Calculated properties

crystal & space group & system & method & result & measured \\
\hline
trigonal PbSiGe$_{2}$ & No. 156 & biaxially strained by +1.5% in the (0001) plane & PET-MAD-S 1.6 (machine-learned potential) & volume 27 Å³/atom & - \\
orthorhombic ordered Hf$_{0.5}$Zr$_{0.5}$O$_{2}$ & No. 65 & biaxially strained by +1.5% in the (001) plane & PBE & directionally averaged hole effective mass (harmonic mean) 2.232 mₑ; strain energy 5.653 meV per atom; avg. in-plane stress (+ = tension) 4.880 GPa & - \\
trigonal ordered ZnSe$_{0.5}$Te$_{0.5}$ & No. 156 & - & GW (G₀W₀@PBE) & calculated min. direct gap 1.212 eV & ZnSe0.5Te0.5 (alloy, F-43m): band gap = 2.12 eV \\
VF2 & P42/mnm & +1% biaxial strain in the (001) plane, other dimensions held & WC+U & magnetization M 1.0 μB per atom & - \\
orthorhombic Tl$_{6}$SiGeF$_{14}$ & No. 65 & pressure: 6 GPa & r2SCAN & directionally averaged hole effective mass (harmonic mean) 1.048 mₑ & - \\
orthorhombic barium calcium zirconium oxide BaCaZr$_{2}$O$_{6}$ & No. 38 & - & LDA & volume 14 Å³/atom & - \\
hexagonal Na$_{4}$CaCS & No. 187 & - & PBE & volume 22 Å³/atom & - \\
tetragonal ordered Mg$_{0.5}$Zn$_{0.5}$O & No. 115 & biaxially strained by -1.5% in the (001) plane & GW (G₀W₀@PBE) & calculated min. direct gap 3.603 eV & Mg0.5Zn0.5O (alloy, P63mc): band gap = 4.5 eV (film) \\